Sn2SiGeO8 [Imm2, no. 44] / LDA (remark: doubtful: it includes the strain energy of another functional's geometry) / E_form: -2.21 eV atom⁻¹
Zr2AlC MAX phase [P63/mmc], (11-20) surface, 8.2 Å film / GGA-PBEsol / E_surf: 2.16 J/m^2
hP12-WB2 [P63/mmc], neutral B interstitial, 48-atom cell, B-rich / PET-MAD-S 1.6 (machine-learned potential) / E_form: 3.25 eV
ferroelectric lithium metatantalate, (11-20) surface plane, 10.3 Å slab / GGA-PBEsol / CBM depth below vacuum: 3.29 eV
BiAlO3 [C2/m, no. 12], (100) surface plane, 11.8 Å slab / HSE06@PBE / theoretical bandgap energy: 3.66 eV
HfTa2C3 [P-3m1, no. 164], nitrogen atom occupying a carbon lattice site (next to 3 Hf and 3 Ta), substituted fraction x = 1/12 / GGA-PBEsol / a: 3.175 angstrom / unit-cell parameter c: 7.756 angstrom / avg. dopant–NN distance (6 neighbors): 2.274 angstrom / relative variation of the volume per atom: -0.406 %
jadeite (NaAlSi2O6) [C2/c, no. 15] / GGA-PBE / a: 9.563 angstrom / length of lattice vector b: 8.665 angstrom / unit-cell parameter c: 5.292 angstrom [experiment: a = 9.428, b = 8.565, c = 5.226 Å (single crystal, single-crystal X-ray diffraction, on the paper's own axes)]
CdS (cadmium monosulfide), slab model of the (11-20) surface, thickness t ≈ 8 Å / GGA-PBE / ionization energy: 6.12 eV
ZrTi2SnTe8 [P2/m, no. 10], neutral antisite tellurium on the titanium sublattice, 24-atom simulation cell, with respect to the elemental phases / PET-OMAD-S (machine-learned potential) (remark: doubtful: it includes the strain energy of another functional's geometry) / E_form: 2.56 eV
TaSe2 [P63/mmc], Bi substituting for Ta, 1 in 8 / PBE+D3(BJ) / a: 3.491 angstrom / unit-cell parameter c: 12.71 angstrom / avg. dopant–NN distance (6 neighbors): 2.817 angstrom / relative variation of the volume per atom: 3.974 %
TaNbP2 [Imm2] / GGA-PBE / compression modulus: 198 GPa
Sc4IrCuZn2 [R-3m, no. 166], zirconium atom occupying a scandium lattice site (next to 1 Cu, 3 Ir and 4 Zn), substituted fraction x = 1/16 / r²SCAN+SOC (remark: doubtful: the average over energy may be far from the value at the Fermi level itself, and can even change the other way) / DOS near E_F (about ±0.4 eV): 0.574 states/eV per atom
rock-salt MnO [Fm-3m] / PET-OMat-S (machine-learned potential) (remark: not the ground state) / volume: 11.5 Å³/atom [experiment: volume = 10.99 Å³/atom (diffraction)]
InBP2 [P3m1], (11-20) surface, 7.2 Å film / r²SCAN / E_surf: 0.11 J/m^2
tolbachite (copper dichloride), ultrathin sheet, 2 monolayers / PBE0 / ionization energy: 8.37 eV
VWS2Se2, ultrathin sheet / GGA-PBE (remark: doubtful) / E_vac − E_F: 5.66 eV
TiSnSe4 [P2/m], Sb substituting for Sn, 1 in 4 / PBE+D3(BJ) / a: 5.784 angstrom / length of lattice vector b: 3.655 angstrom / unit-cell parameter c: 6.603 angstrom / avg. dopant–NN distance (6 neighbors): 2.747 angstrom / relative variation of the volume per atom: 0.129 %
Cs3CoF6 [Fm-3m, no. 225], (110) surface plane, 10.2 Å slab / GGA-PBE (remark: not the ground state; doubtful: the run may have ended in a false, metastable or unconverged electronic or spin state) / ionization energy: 4.49 eV
CaMg2AsN [C2/m, no. 12] / LDA / theoretical bandgap energy: 0.65 eV
As4P3I3 [Cm], sheet, 1 layer / PBE+D3(BJ) / E_form: 0.23 eV atom⁻¹
In3GaAl2P2As4 [P1] / PET-MAD-S 1.6 (machine-learned potential) / Voigt–Reuss–Hill shear modulus: 34.68 GPa / Young's modulus (Voigt–Reuss–Hill average): 88.11 GPa / highest phonon frequency at q = 0 for the cell used in the calculation: 388.9 cm⁻¹ / ΔE_mix vs. Cm In2AlPAs2 and Cm Ga2AlPAs2: 5.906 meV/atom
In4PN3 [P-43m, no. 215] / GGA-PBE / theoretical density: 6.007 g/cm³ / average distance from each atom to its closest neighbor: 2.263 angstrom / a: 5.279 angstrom / mean P–neighbor distance (4 nearest neighbors): 2.458 angstrom / mean N–neighbor distance (4 nearest neighbors): 2.235 angstrom
hcp lanthanum metal [P6_3/mmc, no. 194], (0001) surface plane, 8.9 Å slab / GGA-PBEsol / E_surf: 0.87 J/m^2
ζ-Fe2N-type tungsten hemicarbide, (001) surface plane, 10.4 Å slab / r²SCAN / E_vac − E_F: 3.96 eV [experiment: W2C (phase not stated): work function = 3.85 eV (polycrystal, carburised W wire, phase presumed W2C, Richardson constant A = 0.35 A/cm2/K2, thermionic emission)]